Computed values

compound	symmetry	system	functional	remark	result	measured
monoclinic Ca2Pt2SiGe	P2_1	-	DFT-LDA	doubtful: it includes the strain energy of another functional's geometry	formation enthalpy -0.92 eV/atom	-
Ta4VMoC4	P-1	W substituting for Ta (site 2 of 2), 1 in 12	r2SCAN meta-GGA	doubtful: the cells may differ in a second way, such as a distortion that only some of them made, so their differences needn't come from the stated change	⟨d⟩ from the doped site to its 3 NNs 2.109 Å	-
monoclinic Ba6PN2	C2/m	(010) facet, 6.2 Å thick	SevenNet-l3i5 (machine-learned potential)	-	γ_surf 0.19 J m-2	-
hexagonal CeGa2	P6/mmm	(11-20) facet, 4.2 Å thick	DFT (PBEsol)	-	net magnetization 0.52 μ_B/atom	-
trigonal Ti9Zn3C2N	P-3m1	-	PET-MAD-S 1.6 (machine-learned potential)	-	Hill shear modulus 63.65 GPa; VRH-averaged elastic modulus E 168.2 GPa; highest zone-center phonon frequency of the computed cell 719.1 1/cm; mixing enthalpy with respect to Pm-3m Ti3ZnN and Pm-3m Ti3ZnC -4.629 meV per atom; polycrystalline Poisson's ratio ν (Hill average) 0.321; longitudinal wave velocity of the polycrystalline aggregate 6.764 km/s	-
rhombohedral K2HF	R-3m	(10-10) facet, 6.7 Å thick	DFT-LDA	-	theoretical Eg^dir 2.048 eV	-
monoclinic KO3I	P2_1/m	-	DFT (PBEsol)	-	average volume per atom 18.9 Å³/atom	KO3I (P1): volume = 17.76 Å³/atom (diffraction)
CoNi4Cu2	C2/m	-	PET-OMat-S (machine-learned potential)	-	transverse sound velocity vt of the polycrystalline aggregate 2.993 km/s; θD from elastic constants 447.6 K	-